Computed values

| formula | symmetry | system | observed | theory | remark | result |
|---|---|---|---|---|---|---|
| Zr2PdAuGa2 | P3m1 | P3m1 order with 25% unlike pairs | - | vdW-DF-cx | doubtful: it includes the strain energy of another functional's geometry | ΔE relative to the P-3m1 ordered structure (25% unlike pairs) -0.253 meV per atom |
| InGaPSb | P3m1 | - | - | SCAN | - | V/N 26.9 A^3/atom |
| Si2GeC3 | Cm | Cm order with 36% unlike pairs | - | PET-OMat-S (machine-learned potential) | - | ΔE relative to the Cm ordered structure (50% unlike pairs) 4.794 meV per atom |
| rhombohedral MnGeO<sub>3</sub> | R32 | - | - | rigid-ion Morse (force field) | not the ground state; without LO-TO splitting | highest-frequency Γ mode without LO–TO splitting 847 cm⁻¹ |
| rhombohedral CoTi<sub>2</sub>VO<sub>6</sub> | R3 | - | - | r2SCAN meta-GGA | - | total magnetic moment per atom 0.00 μB/atom |
| hexagonal YAu<sub>3</sub>Si<sub>2</sub> | P6/mmm | - | - | HSE06 hybrid DFT | - | calculated band gap 0.00 eV |
| monoclinic C<sub>6</sub>H<sub>8</sub>N<sub>2</sub> | P2<sub>1</sub>/c | under an applied pressure of 6 GPa | C6H8N2 (P21/c) at ambient pressure: volume 9.55 Å³/atom (294 K, diffraction) | r2SCAN+D3(BJ) | - | V/N 6.8 A^3/atom |
| Ba2Ir3Pt | C2/c | - | - | DFT (PBEsol) | - | V/N 20.0 A^3/atom |
| monoclinic Mg<sub>2</sub>SnGe<sub>2</sub>O<sub>8</sub> | C2/m | - | - | r2SCAN meta-GGA | - | electron band mass 0.33 m0 |
| tetragonal Pt<sub>3</sub>Ni<sub>3</sub>GeSi<sub>2</sub> | I-4m2 | under an applied pressure of 4 GPa | - | DFT (PBEsol) | - | V/N 13.9 A^3/atom |
| Mg2CdZnTe4 | I-42m | +2% biaxial strain in the (001) plane | - | PET-MAD-S 1.6+D3(BJ) (machine-learned potential) | - | V/N 32.4 A^3/atom |
| tetragonal ordered Zr<sub>0.5</sub>Ti<sub>0.5</sub>O<sub>2</sub> | P-42<sub>1</sub>m | uniaxial strain ε = -1% along [001] | unstrained Zr0.5Ti0.5O2 (alloy, Pbcn): band gap 3.65 eV (diffuse reflectance at room temperature) | GW (G0W0@r2SCAN) | - | calculated band gap 3.89 eV |
| CsScCdCl6 | P312 | - | - | MACE-MPA-0 (machine-learned potential) | without LO-TO splitting | highest-frequency Γ mode without LO–TO splitting 296 cm⁻¹ |
| trigonal TiTaGaC | P-3m1 | - | - | DFT (PBEsol) | - | near-Fermi-level density of states (DOS, window half-width ≈ 0.2 eV) 0.290 states/eV per atom |
| T-phase BiFeO<sub>3</sub> | - | uniaxial strain ε = +3% along [100] | - | r2SCAN+rVV10 | doubtful | hole conductivity effective mass (directional harmonic mean) 2.561 m0 |
| trigonal AgAuCu<sub>3</sub>In | P-3m1 | P-3m1 ordered phase, 0% dissimilar pairs | - | AM05 | - | near-Fermi-level density of states (DOS, window half-width ≈ 0.4 eV) 0.292 states/eV per atom |